MnPS3 (manganese phosphorus trisulfide) [C2/m] by r2SCAN+rVV10 → calculated electronic band gap 1.9 eV [experiment: band gap = 3.0 eV]
Ge3N4 [P31c], -0.8% biaxial strain in the (0001) plane by PBEsol → effective mass of electrons 0.25 mₑ
La6AlSn [P4/mmm] by r2SCAN → E_f -0.4 eV atom⁻¹
LaScAl2O6 [P4/mmm] by SevenNet-l3i5 (machine-learned potential) (remark: without LO-TO splitting) → ω_max(Γ) 780 cm-1
Pd2AuAg [Fm-3m] by LDA → lowest zone-centre optic mode frequency (negative when imaginary) 130.9 cm-1
CoNi3GeSi3 [Pm], +2% biaxial strain in the (001) plane by LDA (remark: doubtful: the average over energy may be far from the value at the Fermi level itself, and can even change the other way) → N(E) within ~0.2 eV of E_F 0.295 states/eV per atom
Mg2OsH6 [Fm-3m], biaxial ε_∥ = +1%, (111) plane by PBEsol → a-axis length 6.645 angstrom, ρ 5.544 g/cm³, avg. NN distance r_NN 1.839 angstrom, minimum first-shell distance around H 1.696 angstrom, maximum first-shell H–neighbour separation r_max 1.696 angstrom, relative change in the (111) interplanar spacing -0.549 % [experiment: unstrained Mg2OsH6 (K2PtCl6 type, Fm-3m): a = 6.683 Å (powder, X-ray and neutron diffraction)]
GeSi2 [C2/m], +1.2% uniaxial strain along [100] by GFN1-xTB (tight binding) → energy relative to the unstrained structure 1.253 meV/atom, tension-positive uniaxial stress 1.466 GPa
BaSnHf2O6 [Amm2], +0.5% uniaxial strain parallel to [100] by PBE → calculated direct gap E_g,dir 3.478 eV
ZrPtS4 [P2/m], biaxial ε_∥ = -0.8%, (100) plane by PBE+D3(BJ) (remark: without LO-TO splitting) → ω_max(Γ) 345 cm-1
MgZn2O3 [Cmc2_1], under biaxial strain of +2% in the (010) plane, other dimensions fixed by PBE → avg. NN distance r_NN 2.019 angstrom, minimum first-shell distance around O 2.009 angstrom, maximum first-shell O–neighbour separation r_max 2.044 angstrom
NbGe2 (niobium digermanide) [I4/mmm] by PBE → lowest zone-centre optic mode frequency (negative when imaginary) 154.1 cm-1
SnSi5 [Imm2], under biaxial strain of -3% in the (001) plane, other dimensions fixed by GFN1-xTB (tight binding) → lowest zone-centre optic mode frequency (negative when imaginary) 55.94 cm-1
rock-salt RbF [Fm-3m] by RPBE → volume 26 A^3/atom [experiment: volume = 22.43 Å³/atom (diffraction)]
Ru3Sb [Pm-3m] by PBE → isotropic Poisson ratio (VRH) 0.367, longitudinal wave speed c_L in a polycrystal 5.256 km s⁻¹, transverse acoustic velocity v_T in polycrystalline form 2.410 km s⁻¹, Debye temperature from elastic wave velocities 323.5 K
SrAuNiSn2 [P4/nmm] by PBE → a-axis length 4.674 angstrom, lattice constant c 10.55 angstrom
hexagonal zinc sulfide, +2.4% uniaxial strain parallel to [11-20] by PBEsol → a-axis length 3.779 angstrom, lattice constant c 6.182 angstrom, ρ 4.164 g/cm³, avg. NN distance r_NN 2.322 angstrom, minimum first-shell distance around S 2.322 angstrom, maximum first-shell S–neighbour separation r_max 2.333 angstrom [experiment: unstrained ZnS (2H, P63mc): a = 3.819, c = 6.246 Å; unstrained ZnS (wurtzite 2H, P63mc): density = 4.089 g/cm³ (X-ray density)]
Ta5P6 [P6_3/mcm] by PBE → E_f -0.6 eV atom⁻¹
HCrO2 [Pmn2_1] by r2SCAN+rVV10 (remark: not the ground state) → max. atomic spin moment m_s 2.920 μB
Zn4GeSiO8 [I-4], +2.4% shear, axes [001] and [100] by rigid-ion Morse (force field) → energy relative to the unstrained structure 1.457 meV/atom, stress in shear 1.663 GPa
ScAgCdAl [F-43m] by PBEsol → ρ 6.616 g/cm³, avg. NN distance r_NN 2.877 angstrom, a-axis length 6.645 angstrom, ⟨d⟩ from the Ag site to its 8 NNs 2.877 angstrom
TiPtSi2 [Pmn2_1], biaxial ε_∥ = +1.5%, (001) plane by SevenNet-l3i5 (machine-learned potential) → volume 15 A^3/atom
PbFCl-type zirconium oxysulfide, biaxial ε_∥ = -2.4%, (110) plane by HSE06 → calculated direct gap E_g,dir 1.616 eV
ZrWN [Cm] by r2SCAN → E_f -0.8 eV atom⁻¹
CaGa2 [P6_3/mmc], biaxial ε_∥ = +2%, (0001) plane by r2SCAN → a-axis length 4.533 angstrom, lattice constant c 7.266 angstrom, ρ 4.612 g/cm³, avg. NN distance r_NN 2.803 angstrom, minimum first-shell distance around Ga 2.701 angstrom, maximum first-shell Ga–neighbour separation r_max 3.388 angstrom [experiment: unstrained CaGa2 (P63/mmc): a = 4.471, c = 7.392 Å (Guinier powder XRD)]
Hf3Ti3N4O6 [Cm], +2.4% biaxial strain in the (001) plane by SevenNet-l3i5+D3(BJ) (machine-learned potential) → volume 13 A^3/atom
PdNiTe4 [P2/m], biaxial ε_∥ = +3%, (001) plane by MS2 → N(E) within ~0.2 eV of E_F 0.489 states/eV per atom
Na8Ag6Mn2O9 [P-3] by r2SCAN → net spin moment 0.0 Bohr magnetons per atom
hexagonal lanthanum bromide by PBE → static relative permittivity 11
Ba3CdSb2O9 [P-3m1] by SevenNet-0 (machine-learned potential) → second-order elastic constant C44 54.47 GPa, isotropic Poisson ratio (VRH) 0.275, longitudinal wave speed c_L in a polycrystal 5.338 km s⁻¹, transverse acoustic velocity v_T in polycrystalline form 2.972 km s⁻¹, Debye temperature from elastic wave velocities 399.2 K
PdCo [P3m1] by PET-OMat-S (machine-learned potential) → volume 13 A^3/atom
Mg2CdZnO4 [P4/mmm] by LDA → calculated direct gap E_g,dir 2.541 eV